BPO₄ (space group I222, orthorhombic) / DFT (LDA) (remark: doubtful) / directionally averaged hole effective mass (harmonic mean) 3.402 m_e
GaAlN2 (space group Cm) / PET-MAD-S 1.6 (machine-learned potential) / volume 10.9 Å³/atom
Fe3PdN (space group Pm-3m), -1.2% biaxial strain in the (001) plane / DFT-PBE / volume 11.3 Å³/atom
cubic perovskite NbKO₃ / rev-vdW-DF2 / me* 0.38 m_e
strontium titanium ruthenium oxide (Sr₂TiRuO₆) (space group P4/mmm, tetragonal) / RPBE (remark: doubtful) / spin polarisation in the vicinity of the Fermi level 14.60 % / largest local magnetic moment (spin contribution) 0.240 μ_B
Sc-Nb-Sn compound ScNbSn₄ (space group F222, orthorhombic), biaxially strained by +3% in the (010) plane / DFT-r2SCAN / computed band gap 0.00 eV
YPtZn (space group I4mm) / DFT-PBEsol / volume 18.6 Å³/atom
pyrochlore Y₂Ge₂O₇, uniaxial [111] strain of +1.2% / PET-MAD-S 1.6 (machine-learned potential) / volume 11.1 Å³/atom [measured: unstrained Y2Ge2O7 (P41212): volume 13.02 Å³/atom (diffraction)]
GeSi₄ (space group R3̄m, rhombohedral) / RPBE / computed band gap 0.68 eV [measured: Si0.8Ge0.2 (alloy, amorphous): optical gap 1.62 eV (film, hydrogenated (a-Si1-xGex:H), glow discharge)]
SnGe₂Si₃N₈ (space group Pm, monoclinic), biaxially strained by +1.2% in the (010) plane / DFT-r2SCAN / softest optical mode frequency at q = 0 (negative if unstable) 93.50 1/cm / direction-averaged optical dielectric constant 4.619 / orientationally averaged refractive index in the long-wavelength limit 2.149
V₄S₇Se (space group R3m, rhombohedral), lattice parameters set to Hf₄S₇Se values / DFT (LDA) / magnetization M 0.33 μ_B/atom
Ge₃Si₅C₄ (space group P3m1, trigonal), external pressure of 4.5 GPa / GFN1-xTB (tight binding) / volume 15.2 Å³/atom